Computed values

Crystal & Space group & System & expt. & Theory & Remark & Result \\
\hline
fcc Ca & Fm$\bar{3}$m & +2% biaxial (111) strain at constant perpendicular cell length & unstrained Ca (Fm-3m): resistivity 3.6 μΩ cm (298 K, conductivity) & DFT (PBEsol) & - & phonon-limited in-plane resistivity ρ$_{ab}$ at room temperature 8.310 micro-ohm cm; electron mean free path λ (300 K) 17.59 nm \\
δ-Pd$_{2}$Al$_{3}$ & - & - & - & DFT (PBEsol) & - & phonon-limited in-plane resistivity ρ$_{ab}$ at room temperature 5.763 micro-ohm cm; phonon-limited resistivity along the c axis at room temperature 7.839 micro-ohm cm; electron-phonon coupling constant λ 0.192; electron mean free path λ (300 K) 24.39 nm \\
LuAuGe & P63mc & +3% biaxial strain in the (0001) plane & unstrained LuAuGe (P63mc): resistivity 90 μΩ cm (polycrystal, 300 K) & DFT (PBEsol) & doubtful & phonon-limited in-plane resistivity ρ$_{ab}$ at room temperature 41.49 micro-ohm cm; phonon-limited resistivity along the c axis at room temperature 106.3 micro-ohm cm; electron-phonon coupling constant λ 0.150; electron mean free path λ (300 K) 15.14 nm \\
bcc Ta & - & +1% biaxial (001) strain at constant perpendicular cell length & unstrained Ta (Im-3m): resistivity 13.4 μΩ cm (293 K), electron–phonon coupling constant 0.65 (by McMillan's formula, from Tc and Debye temperature, mu* = 0.13); unstrained Ta (bcc, Im-3m): resistivity 12.4 μΩ cm (293 K) & DFT (PBEsol) & - & phonon-limited in-plane resistivity ρ$_{ab}$ at room temperature 13.62 micro-ohm cm; phonon-limited resistivity along the c axis at room temperature 13.34 micro-ohm cm; electron-phonon coupling constant λ 0.974; electron mean free path λ (300 K) 3.479 nm \\
HfZrCO & P3m1 & at the lattice parameters of HfZrCN & - & DFT (PBEsol) & - & phonon-limited in-plane resistivity ρ$_{ab}$ at room temperature 57.93 micro-ohm cm; phonon-limited resistivity along the c axis at room temperature 25.41 micro-ohm cm; electron-phonon coupling constant λ 0.447; electron mean free path λ (300 K) 6.319 nm \\
δ′-NbN & P63/mmc & -2% biaxial strain in the (0001) plane & unstrained NbN (fcc, Fm-3m): resistivity 78 μΩ cm; unstrained NbN (phase not stated): electron–phonon coupling constant 0.95 (femtosecond pump-probe reflectivity); unstrained NbN (δ, cubic, B1 (rock-salt), Fm-3m): resistivity 60 μΩ cm & r2SCAN meta-GGA & - & phonon-limited in-plane resistivity ρ$_{ab}$ at room temperature 19.40 micro-ohm cm; phonon-limited resistivity along the c axis at room temperature 15.62 micro-ohm cm; electron-phonon coupling constant λ 0.164; electron mean free path λ (300 K) 17.53 nm \\
Nb2AsP & P-6m2 & - & - & r2SCAN meta-GGA & doubtful & phonon-limited in-plane resistivity ρ$_{ab}$ at room temperature 41.74 micro-ohm cm; phonon-limited resistivity along the c axis at room temperature 15.70 micro-ohm cm; electron-phonon coupling constant λ 0.090; electron mean free path λ (300 K) 18.67 nm \\
ZrTaC$_{2}$ & P$\bar{6}$m2 & - & - & DFT (PBEsol) & doubtful & phonon-limited in-plane resistivity ρ$_{ab}$ at room temperature 44.89 micro-ohm cm \\
hexagonal NbB$_{2}$ & - & at 2 GPa & NbB2 (AlB2 type, P6/mmm) at ambient pressure: resistivity 32 μΩ cm (298 K); NbB2 (P6/mmm) at ambient pressure: resistivity 12 μΩ cm (298 K, probably sintered sample), electron–phonon coupling constant 0.36 (polycrystal, by McMillan's formula, McMillan formula from calorimetric Tc and Debye temperature) & DFT (PBEsol) & - & phonon-limited in-plane resistivity ρ$_{ab}$ at room temperature 8.350 micro-ohm cm; phonon-limited resistivity along the c axis at room temperature 8.090 micro-ohm cm; electron-phonon coupling constant λ 0.675; electron mean free path λ (300 K) 7.929 nm \\
β-MoB2 & R-3m & - & MoB2 (phase not stated): resistivity 45 μΩ cm (293 K) & DFT (PBEsol) & - & phonon-limited in-plane resistivity ρ$_{ab}$ at room temperature 12.72 micro-ohm cm; phonon-limited resistivity along the c axis at room temperature 6.161 micro-ohm cm; electron-phonon coupling constant λ 0.376; electron mean free path λ (300 K) 9.947 nm \\
Lu & P6$_{3}$/mmc & - & resistivity 76.6 μΩ cm (in the basal plane, 295 K, handbook value), resistivity 34 μΩ cm (single crystal, along c, at normal temperature), electron–phonon coupling constant 0.31 & DFT (PBEsol) & - & phonon-limited in-plane resistivity ρ$_{ab}$ at room temperature 53.37 micro-ohm cm; phonon-limited resistivity along the c axis at room temperature 24.47 micro-ohm cm; electron-phonon coupling constant λ 0.571; electron mean free path λ (300 K) 2.705 nm \\
CuAl$_{3}$ & I4/mmm & - & - & r2SCAN meta-GGA & - & phonon-limited in-plane resistivity ρ$_{ab}$ at room temperature 4.224 micro-ohm cm; phonon-limited resistivity along the c axis at room temperature 4.872 micro-ohm cm; electron-phonon coupling constant λ 0.416; electron mean free path λ (300 K) 14.54 nm \\
W7Mo & P-4m2 & - & - & DFT (PBEsol) & - & phonon-limited in-plane resistivity ρ$_{ab}$ at room temperature 14.36 micro-ohm cm; phonon-limited resistivity along the c axis at room temperature 14.58 micro-ohm cm; electron-phonon coupling constant λ 0.270; electron mean free path λ (300 K) 10.75 nm \\
hexagonal MoP & - & at 8 GPa & - & r2SCAN meta-GGA & - & phonon-limited in-plane resistivity ρ$_{ab}$ at room temperature 11.10 micro-ohm cm; phonon-limited resistivity along the c axis at room temperature 8.089 micro-ohm cm; electron-phonon coupling constant λ 0.270; electron mean free path λ (300 K) 11.80 nm \\
Pd & - & +2.25% biaxial strain parallel to (001) & unstrained Pd (Fm-3m): resistivity 10.8 μΩ cm (293 K), resistivity 10.8 μΩ cm (bulk value) & DFT (PBEsol) & - & phonon-limited in-plane resistivity ρ$_{ab}$ at room temperature 8.356 micro-ohm cm; phonon-limited resistivity along the c axis at room temperature 8.965 micro-ohm cm; electron-phonon coupling constant λ 0.371; electron mean free path λ (300 K) 7.212 nm \\
TiCd & P4/nmm & +3% biaxial strain in the (001) plane, other dimensions held & - & DFT (PBEsol) & - & phonon-limited in-plane resistivity ρ$_{ab}$ at room temperature 29.26 micro-ohm cm; phonon-limited resistivity along the c axis at room temperature 34.55 micro-ohm cm; electron-phonon coupling constant λ 0.448; electron mean free path λ (300 K) 6.934 nm \\